First-principles data

In experiments on TaP (I41md), the highest zone-centre phonon is 411 cm⁻¹ (single crystal, Raman at room temperature).
Task: estimate the PBEsol result for TaP in I41md (remark: without LO-TO splitting).
Answer: top zone-centre optical mode 409 cm-1

Q: What does PBE give for Ge₈SiC in Imm2?
A: The density of states within about 0.2 eV of the Fermi energy is 0.105 states/eV per atom.